PET-OMAD-S (machine-learned potential) gives MoB in I41/amd (ε_biax = -2.4% in the (001) plane) an energy difference ΔE with respect to the unstrained lattice of 19.97 meV per atom and an average in-plane stress (σxx + σyy)/2 (tensile > 0) of -13.55 GPa.
GGA-PBE predicts that Pt2GeSi in Pmc21 (+0.75% biaxial strain in the (001) plane) has a density of states within about 0.2 eV of the Fermi energy of 0.255 states/eV per atom, an energy difference ΔE with respect to the unstrained lattice of 1.122 meV per atom and an average in-plane stress (σxx + σyy)/2 (tensile > 0) of 1.683 GPa.
GGA-PBEsol predicts that ordered Mg0.375Zn0.625O in P3m1 (ε_biax = +1% in the (11-20) plane) has a cell volume per atom of 12.0 Å^3/atom.
PET-OMAD-S (machine-learned potential) predicts that Cs2SnGeI6 in P4/m (-2% uniaxial strain parallel to [100]) has a cell volume per atom of 42.1 Å^3/atom.
GGA-PBE predicts that Nb5VN3 in Cm (ε_biax = +1.5% in the (001) plane) has a density of states within about 0.2 eV of the Fermi energy of 0.475 states/eV per atom, an energy difference ΔE with respect to the unstrained lattice of 7.500 meV per atom and an average in-plane stress (σxx + σyy)/2 (tensile > 0) of 6.093 GPa.
When unstrained ZrO2 (tetragonal, P42/nmc) is measured, the highest zone-centre phonon is 648 cm⁻¹ (powder, Raman spectroscopy). SevenNet-l3i5 (machine-learned potential) gives tetragonal ZrO2 (ε_biax = +1.2% in the (001) plane) (remark: without LO-TO splitting) a highest-frequency Γ mode without LO–TO splitting of 614 1/cm.
revTPSS gives Ge7S2Se5 in Immm (remark: doubtful: it includes the strain energy of another functional's geometry) a heat of formation of -0.24 eV atom⁻¹.
PET-OMat-S (machine-learned potential) predicts that PdNiSi in P-62m (ε_biax = +2% in the (11-20) plane) has a cell volume per atom of 13.0 Å^3/atom.
In experiments on unstrained KHg2 (Imma), the volume is 30.55 Å³/atom (diffraction). GGA-PBE gives KHg2 in Imma (-2.4% uniaxial strain parallel to [100]) a cell volume per atom of 34.3 Å^3/atom.
PET-OMat-S (machine-learned potential) predicts that NbSi4C5 in P3m1 has a bulk modulus B of 198 GPa.
HSE06@PBE gives Pb2ZnO3 in C2/m (lattice fixed to that of Sn2ZnO3) a computed Eg (direct) of 2.286 eV.
GFN1-xTB (tight binding) predicts that alpha-Ti ((0001) biaxial strain, ε∥ = +1%, ε⊥ = 0) has an energy difference ΔE with respect to the unstrained lattice of 4.795 meV per atom and an average in-plane stress (σxx + σyy)/2 (tensile > 0) of 3.562 GPa.